Calculated properties

When BiGa4AsTe4 in P3m1 is calculated with hybrid DFT (HSE06), the computed band gap is 0.5 eV.
When NaAlPo2 in I4/mcm is calculated with G0W0 with spin-orbit coupling, the computed band gap is 1.4 eV.
When Rb3SiF7 in P4/mbm is calculated with DFT (r2SCAN), the computed band gap is 6.8 eV.
We ran hybrid DFT (HSE06) on barium chloroiodide (BaICl) in Pnma and found that its computed band gap is 4.7 eV.
We ran DFT (r2SCAN) on ScPd3Be in Pm-3m and found that its computed band gap is 0.0 eV.
We ran hybrid DFT (HSE06) on PdZr3S6 in P31m and found that its computed band gap is 1.2 eV.
When PdZr2Se2S2 in Pm is calculated with hybrid DFT (HSE06), the computed band gap is 0.3 eV.
Measurements on ZnCN2 (I-42d) find a band gap of 4.32 eV (indirect gap). We ran hybrid DFT (HSE06) on zinc cyanamide (ZnCN2) in R3m and found that its computed band gap is 4.1 eV.
We ran hybrid DFT (HSE06) on nadorite (PbSbO2Cl) and found that its computed band gap is 2.8 eV.
When YBi2O3Cl3 in P21/m is calculated with r²SCAN+D4, the computed band gap is 3.8 eV.
When Cs6Pd5Se12 in P-1 is calculated with hybrid DFT (HSE06), the computed band gap is 1.5 eV.
We ran r²SCAN+rVV10 on SrTlIn2 in P4/mmm and found that its computed band gap is 0.0 eV.
We ran hybrid DFT (HSE06) on Ba2AgAuP2 in P-6m2 and found that its computed band gap is 0.1 eV.
When CsIBrF in P4mm is calculated with hybrid DFT (HSE06), the computed band gap is 2.5 eV.
When IrInGa2 in P42/mnm is calculated with DFT (r2SCAN), the computed band gap is 0.1 eV.
We ran hybrid DFT (HSE06) on Cs3SbTe4 in I-43m and found that its computed band gap is 1.5 eV.